Formula; Symmetry; Case; Theory; Remark; Result; experimental value
α-PbO; -; -; r²SCAN+rVV10; -; volume 19.9 Å³ per atom; volume 19.68 Å³/atom (77 K, diffraction)
Ca2N2S; C2/c, no. 15; uniaxial [010] strain of -0.8%; DFT (PBEsol); without LO-TO splitting; highest zone-center phonon frequency 1578 cm⁻¹; -
In3Ga3AlSb7; R3m, no. 160; -; PET-MAD-S 1.6 (machine-learned potential); without LO-TO splitting; highest zone-center phonon frequency 312 cm⁻¹; -
Cs2Na2Mg4Sb3As; I4mm; -; HSE06 hybrid DFT; doubtful: it includes the strain energy of another functional's geometry; energy of mixing from CsNaMg2Sb2 and CsNaMg2As2 in the P4mm structure 15.85 meV/atom; -
stannite Cu2ZnGeSe4; I-42m, no. 121; [001]–[100] shear strain: +3.6%; CHGNet 0.3.0+D3(BJ) (machine-learned potential); without LO-TO splitting; highest zone-center phonon frequency 201 cm⁻¹; -
TaZnAl2; P4/mmm, no. 123; -; DFT (PBEsol); -; formation energy -0.17 eV per atom; -
Ba2HfZrO6; Fm-3m, no. 225; at 20 GPa; MS1; -; volume 13.4 Å³ per atom; -
rock salt BaO; -; (001)-plane biaxial strain: +2.4%; optB88-vdW; -; volume 22.9 Å³ per atom; -
V2CPb; P6_3/mmc, no. 194; lattice parameters set to V2CSn values; r2SCAN meta-GGA; -; "mean distance to the nearest neighbour 2.245 Å; mean distance from the Pb site to its 12 nearest neighbours 3.008 Å"; -
Lu2SnSe; R-3m, no. 166; -; DFT-LDA; -; formation energy -1.15 eV per atom; -
CaLaN4; C2, no. 5; -; r2SCAN meta-GGA; -; "density of states within about 0.2 eV of the Fermi level 0.480 states/eV per atom; Drude plasma energy (mean over directions) 4.824 eV; resistivity times mean free path, ρλ (mean over directions) 11.73 10⁻¹⁶ Ω m²"; -
RbPbH2; C2, no. 5; -; HSE06 hybrid DFT; -; volume 31.2 Å³ per atom; -
ScTaO2; R3m, no. 160; -; RPA@r²SCAN; doubtful: it includes the strain energy of another functional's geometry; formation energy -2.14 eV per atom; -
VFeSb; P6_3/mmc, no. 194; uniaxially strained by +3% along [1-100], zero transverse strain; HSE06 hybrid DFT; -; calculated band gap 0.00 eV; -
VCu2; Cmcm, no. 63; lattice parameters set to VAu2 values; r2SCAN meta-GGA; -; "density of states within about 0.4 eV of the Fermi level 0.754 states/eV per atom; highest zone-centre vibration of the computed cell 156.8 cm⁻¹; largest spin moment on one atom 2.587 μB"; -
Cu2Al2S3Te; C2, no. 5; -; DFT-LDA; -; "hole mass (harmonic mean over directions) 0.421 m_e; shear modulus (Hill average) 32.73 GPa; Young's modulus (Hill average) 87.18 GPa; Poisson's ratio (Hill average) 0.332; longitudinal speed of sound in a polycrystal 5.506 km/s"; -